Computed values

We ran MACE-MPA-0 (machine-learned potential) on PtCuGa (F-43m) (at the lattice parameters of PtCuNi) (remark: without LO-TO splitting) and found that its highest zone-center phonon is 245 cm-1.
We ran DFT-PBEsol on In3GaAl2Sb6 (P-4m2) ((001) in-plane biaxial strain of -2%) (remark: without LO-TO splitting) and found that its highest zone-center phonon is 326 cm-1.
When HfNbC2 (P4/mmm) is calculated with DFT-PBE (remark: without LO-TO splitting), the highest zone-center phonon is 612 cm-1.
Experimentally, InAs (P63mc) has a highest zone-centre phonon of 217.2 cm⁻¹ (nanostructure, 78 K, Raman scattering). We ran DFT (LDA) on wurtzite indium arsenide (P6_3mc) ((0001) in-plane biaxial strain of +3%) (remark: without LO-TO splitting) and found that its highest zone-center phonon is 207 cm-1.